Simulation summary

* kesterite Cu2ZnSiS4: r2SCAN meta-GGA atomic volume 18 A^3/atom [expt.: Cu2ZnSiS4 (Pmn21): volume 18.26 Å³/atom (296 K, diffraction)]
* CuAgAl2Te4 [I-4, no. 82]: r2SCAN meta-GGA atomic volume 29 A^3/atom
* Ti8Al [I4/mmm, no. 139]: DFT (PBEsol) atomic volume 16 A^3/atom
* SnC7 [P-43m, no. 215]: DFT (PBEsol) atomic volume 8 A^3/atom
* D019 WIr3: DFT (PBEsol) atomic volume 14 A^3/atom [expt.: volume 14.35 Å³/atom (diffraction)]
* CdSnAs2 [P-4m2, no. 115]: DFT (PBEsol) atomic volume 28 A^3/atom
* In2Al5GaTe2Se2S4 [Cm, no. 8]: rVV10 atomic volume 27 A^3/atom
* Ba2CaLaTe4 [P2/m, no. 10]: DFT (PBEsol) atomic volume 36 A^3/atom
* Fe3RhCo2 [P4/mmm, no. 123]: PET-OMat-S (machine-learned potential) atomic volume 12 A^3/atom
* Ca6Zn5Sn [Immm, no. 71]: HSE06 hybrid DFT atomic volume 26 A^3/atom
* Pb4SnTe5 [Immm, no. 71]: DFT (PBEsol) atomic volume 33 A^3/atom
* SiS2 [P21/c, no. 14]: DFT-LDA atomic volume 21 A^3/atom [expt.: SiS2 (I-42d): volume 21.34 Å³/atom (diffraction)]
* Ca2MgS3 [Immm, no. 71]: r2SCAN meta-GGA atomic volume 21 A^3/atom
* TiCo3 [I4/mmm, no. 139]: r2SCAN meta-GGA (remark: doubtful) atomic volume 12 A^3/atom [expt.: TiCo3 (Pm-3m): volume 11.38 Å³/atom (diffraction)]
* CaH2 [Fm-3m, no. 225]: DFT (PBEsol) atomic volume 13 A^3/atom [expt.: CaH2 (Pnma): volume 12.25 Å³/atom (150 K, diffraction)]
* MgNi3PdAg4 [Imm2, no. 44]: DFT (PBEsol) atomic volume 14 A^3/atom
* W2Pt2AgAu [Imma, no. 74]: PET-MAD-S 1.6 (machine-learned potential) atomic volume 16 A^3/atom
* Cu2InGaSe4 [I-4, no. 82]: OFR2 atomic volume 24 A^3/atom
* Co2Pt4CuAl [Cm, no. 8]: PET-OMat-S (machine-learned potential) atomic volume 14 A^3/atom
* Tl2HfBr2I4 [C2/m, no. 12]: vdW-DF2 atomic volume 41 A^3/atom
* Sn2GeSi [C2/m]: r2SCAN meta-GGA atomic volume 28 A^3/atom
* Mg3YCu3 [P63/m, no. 176]: r2SCAN meta-GGA atomic volume 18 A^3/atom
* Tl2InN3O6 [C2]: MACE-MPA-0 (machine-learned potential) atomic volume 18 A^3/atom
* Li8S3O [Pm-3m, no. 221]: AM05 atomic volume 13 A^3/atom
* AuCuNi3Sn2 [Cm, no. 8]: PET-OMat-S (machine-learned potential) atomic volume 16 A^3/atom
* AgHg3BiO6 [R-3c, no. 167]: SCAN+rVV10 atomic volume 16 A^3/atom
* Mg2FeGa3 [P63/mmc, no. 194]: MACE-MPA-0 (machine-learned potential) atomic volume 16 A^3/atom
* Tl2Pd3Se4 [Fmmm]: PET-OMat-S (machine-learned potential) atomic volume 26 A^3/atom
* VSn [I4/mmm, no. 139]: PET-OMat-S (machine-learned potential) atomic volume 19 A^3/atom
* CaMg2S3 [P-3m1, no. 164]: N12 atomic volume 19 A^3/atom
* Ba2Ir3RhGa10 [Cm, no. 8]: r2SCAN meta-GGA atomic volume 20 A^3/atom
* ReCoSi [P-62m, no. 189]: MACE-MPA-0 (machine-learned potential) atomic volume 12 A^3/atom